Computed values

[B3PW91] 1T-Se2Sn (space group P-3m1), +1.5% uniaxial deformation along [1-100], cell otherwise fixed: calculated energy gap = 1.29 eV; vs measured: unstrained Se2Sn (CdI2 type, P-3m1): band gap = 1.03 eV (single crystal, 77 K, indirect, forbidden transitions, phonon energy ignored, optical absorption edge)
[DFT-LDA] Al2NiPt (space group P2_1): calculated energy gap = 0.00 eV
[PW91] Ni3PtSi4 (space group Pm), biaxial ε∥ = -0.8%, (001) plane: calculated energy gap = 0.00 eV
[PBE+D3] cubic CsPbF3 (space group Pm-3m): calculated energy gap = 2.68 eV
[PBE+D3(BJ)] As3BGa6Sb4 (space group R3m): calculated energy gap = 0.00 eV
[r²SCAN] ordered PbZrSe1.5Te1.5 (space group Amm2): calculated energy gap = 0.00 eV
[GW (G0W0 from PBE)] LaScAl2O6 (space group P4/mmm), at 15 GPa: calculated energy gap = 3.81 eV
[PBEsol+D3(BJ)] alpha-Ge3N4: calculated energy gap = 2.50 eV
[GGA-PBE] HfOS3Sn (space group Cm): calculated energy gap = 0.31 eV
[PBEsol+D3] BeCl2 (space group P-3m1), uniaxial [1-100] strain of +1.6%: calculated energy gap = 5.65 eV
[DFT-LDA] GeSn2Te3 (space group P-3m1), +1.2% [1-100]/[0001] shear strain: calculated energy gap = 0.00 eV
[PBE0] CaInNH2 (space group P-6m2), at 1 GPa: calculated energy gap = 2.24 eV
[MS2] CsLuC2O6 (space group C2/c): calculated energy gap = 4.89 eV
[HSE] Li2O (space group Pn-3m): calculated energy gap = 4.19 eV; vs measured: Li2O (Fm-3m): band gap = 8.0 eV
[r²SCAN] PtSSe (space group P-3m1): calculated energy gap = 0.00 eV
[r²SCAN] ordered Hf0.5Zr0.5MoN2 (space group Pmm2): calculated energy gap = 0.00 eV
[HSE06@PBE] HgPbSSe (space group P3m1), at p = 2 GPa (remark: doubtful: the step to a band edge, which was taken from another method's bands, may not hold here): calculated energy gap = 0.90 eV
[HSEsol] BiScO3 (space group R3c), at 5 GPa: calculated energy gap = 4.13 eV
[HSE06@PBE] ordered Sn0.5Ge1.5SiN4 (space group Pm): calculated energy gap = 3.74 eV
[PBE0@PBE] HILi2O (space group Pnma), +5.4% [100]/[010] shear strain: calculated energy gap = 6.05 eV
[WC] AlInO3 (space group P6_3/mmc), at p = 6 GPa: calculated energy gap = 2.26 eV
[HSE] Cd4S6Sn (space group Cc): calculated energy gap = 2.24 eV
[r²SCAN] W2GeSi3 (space group Amm2), +1.6% biaxial strain in the (001) plane: calculated energy gap = 0.00 eV
[HSE06@PBE] AlGa2N3 (space group P3m1), at p = 9 GPa: calculated energy gap = 4.03 eV; vs measured: AlGa2N3 (alloy, P63mc): band gap = 4.09 eV (film, photoluminescence peak)